DFT results

| formula | symmetry | system | experiment | functional | cell volume per atom [Å^3/atom] |
|---|---|---|---|---|---|
| Zr2PdN | P63/mmc, no. 194 | - | - | PET-MAD-S 1.6 (machine-learned potential) | 15.8 |
| Nb4N5 | I4/m, no. 87 | +0.8% (001) biaxial strain | unstrained Nb4N5 (I4/m): volume = 11.28 Å³/atom (diffraction) | r2SCAN meta-GGA | 11.4 |